formula; symmetry; theory; volume [Å³/atom]; measured
Bi2Zr2O7; Fd-3m; HSEsol; 13.6; -
orthorhombic ThTaN3; Pmn21, orthorhombic; DFT-PBEsol; 12.9; -
orthorhombic Ta3S2; Aem2, orthorhombic; r²SCAN+rVV10; 18.1; volume 18.05 Å³/atom (diffraction)
tetragonal BaSrOTe; P4/nmm, tetragonal; DFT-r2SCAN; 29.8; -
tetragonal LaAc2V2N6; P4/nmm, tetragonal; DFT-r2SCAN; 14.6; -
triclinic WAs2O7; P1, triclinic; r²SCAN+U; 14.3; -
tetragonal Sc4Co2GaGe; P4/mmm, tetragonal; DFT-r2SCAN; 17.3; -
Li2Y14IrO14I19; P-1; DFT-r2SCAN; 26.3; -
trigonal Cu3Te4; P-3m1, trigonal; r²SCAN+rVV10; 24.6; -
orthorhombic LiSi2N3; Pbcn, orthorhombic; DFT-r2SCAN; 9.8; -
trigonal Pt14Te25; P3, trigonal; optB86b-vdW; 24.5; -
hexagonal WSi2N4; P63/mmc, hexagonal; DFT-r2SCAN; 10.5; -
hexagonal Bi2Ge2Te5; P-3m1, trigonal; r²SCAN+rVV10; 31.1; -
tetragonal Hg9Cd11Te4S16; P-4, tetragonal; r²SCAN+rVV10; 26.9; -
tetragonal Cu2Ni8Te9; P4, tetragonal; DFT-r2SCAN; 22.6; -
rhombohedral ZnFe2O4; R-3, rhombohedral; r²SCAN+U; 13.6; ZnFe2O4 (Fd-3m): volume 10.74 Å³/atom (diffraction)
orthorhombic Ba4Pd2SnO8; Immm, orthorhombic; DFT-HSE06; 16.0; -
monoclinic Mg2HgS2Br2; C2/m, monoclinic; DFT-HSE06; 26.8; -
hexagonal Sr2PtO4; P-62m, hexagonal; DFT-r2SCAN; 13.8; -
orthorhombic BiGe4Te5; Immm, orthorhombic; r²SCAN+rVV10; 27.5; -
InGaSe3; R3m; r²SCAN+rVV10; 25.5; -
cubic Ag; P4132, cubic; r²SCAN+rVV10; 17.4; Ag (Fm-3m): volume 17.05 Å³/atom (293 K, diffraction)
Sr2MgTeO6; I4/m; DFT-r2SCAN; 12.4; -
K3Bi2(AsO4)3; C2/c; DFT-r2SCAN; 15.4; volume 15.38 Å³/atom (293 K, diffraction)
Sc2CCl2; R-3m; rev-vdW-DF2; 17.9; -
tetragonal LaZr2Si; P42/n, tetragonal; DFT-r2SCAN; 23.8; -
trigonal Al5CO4N; P3, trigonal; DFT-r2SCAN; 11.7; -
monoclinic Ga4Al2O9; C2/m, monoclinic; DFT-HSE06; 10.1; -
orthorhombic Mn3Fe2Ge2Si; Ibam, orthorhombic; DFT-r2SCAN; 12.9; -
CoAl3O6; Pc; DFT-r2SCAN; 8.5; -
orthorhombic TaMoB2; Amm2, orthorhombic; DFT-r2SCAN; 10.8; -
tetragonal InGaAl2Sb4; I-42m, tetragonal; DFT-r2SCAN; 30.6; -